Computed values

At the PBE+D3(BJ) level, CdCl2-type CdBr₂ (+4.5% uniaxial strain parallel to [11-20]) (remark: doubtful) shows a hole conductivity effective mass (directional harmonic mean) of 1.272 m0.
According to PBEsol, wurtzite ZnO ((0001) biaxial strain, ε = +1.2%) has a hole conductivity effective mass (directional harmonic mean) of 0.405 m0, an isotropic shear modulus μ (Hill approximation) of 40.39 GPa, a VRH-averaged elastic modulus E of 110.5 GPa, an elastic tensor component C11 of 200.2 GPa and an elastic tensor component C12 of 120.3 GPa. Measurements on unstrained ZnO (P63mc) find a hole mass of 0.59 m_e (overall value), a shear modulus of 44.2 GPa, a Young's modulus of 125 GPa (polycrystal, 298 K), a C11 of 207 GPa (300 K) and a C12 of 121.1 GPa (single crystal).
At the PBEsol level, CdSb2O6 [P-31m] (remark: doubtful) shows a hole conductivity effective mass (directional harmonic mean) of 3.545 m0.
At the GLLB-SC level, rutile SnO₂ [P4₂/mnm] (at a pressure of 12 GPa) shows a hole conductivity effective mass (directional harmonic mean) of 1.279 m0.
According to mBJ, Zr2N2S [P-3m1] (-1% biaxial strain in the (0001) plane) has a hole conductivity effective mass (directional harmonic mean) of 0.498 m0.
According to PBE+D3, GeC [R-3m] (+2.4% uniaxial strain parallel to [0001]) has a hole conductivity effective mass (directional harmonic mean) of 0.307 m0.
At the PBEsol+D3 level, zinc-blende AlP [F-43m] (at a pressure of 2 GPa) shows a hole conductivity effective mass (directional harmonic mean) of 0.352 m0.
At the PBEsol level, rock-salt PbTe [Fm-3m] shows a hole conductivity effective mass (directional harmonic mean) of 0.100 m0, an isotropic shear modulus μ (Hill approximation) of 27.32 GPa, a VRH-averaged elastic modulus E of 68.18 GPa, an elastic tensor component C11 of 126.5 GPa and an elastic tensor component C12 of 4.31 GPa. Experiment gives it a hole mass of 0.14 m_e (halite, density-of-states), a shear modulus of 23.1 GPa, a Young's modulus of 54.1 GPa (300 K, ultrasonic pulse-echo), a C11 of 104 GPa (rock salt, 300 K) and a C12 of 7.64 GPa (single crystal, 303.2 K).
At the PBEsol level, AlB₂N₂P [I-4m2] (-3.6% uniaxial strain parallel to [100]) shows a hole conductivity effective mass (directional harmonic mean) of 0.315 m0, an E(ε) − E(0) of 17.18 meV/atom and an applied uniaxial stress (σ > 0 for tension) of -16.76 GPa.
At the WC level, CsK3F4 [Pm-3m] (remark: doubtful) shows a hole conductivity effective mass (directional harmonic mean) of 1.322 m0.
At the r2SCAN level, cubic perovskite CdCsF₃ [Pm-3m] (remark: doubtful) shows a hole conductivity effective mass (directional harmonic mean) of 1.084 m0.
According to PBEsol, cubic BAs ((111) biaxial strain, ε = +1.2%) has a hole conductivity effective mass (directional harmonic mean) of 0.230 m0, an E(ε) − E(0) of 4.071 meV/atom and an average in-plane stress (σxx + σyy)/2 (tensile > 0) of 4.247 GPa.
According to PBEsol, CaS [Fm-3m] (lattice parameters set to SrS values) has a hole conductivity effective mass (directional harmonic mean) of 0.528 m0.
According to PBE, TaKO₃ [Pm-3m] (at a pressure of 20 GPa) (remark: doubtful) has a hole conductivity effective mass (directional harmonic mean) of 1.326 m0.
According to TPSS, magnesite (MgCO₃) (+1% biaxial strain parallel to (0001), zero out-of-plane strain) has a hole conductivity effective mass (directional harmonic mean) of 3.408 m0, an E(ε) − E(0) of 1.445 meV/atom and an average in-plane stress (σxx + σyy)/2 (tensile > 0) of 3.056 GPa.
At the AM05 level, TiSiC2 [P-4m2] (on the lattice of GeSiC2) shows a hole conductivity effective mass (directional harmonic mean) of 1.154 m0.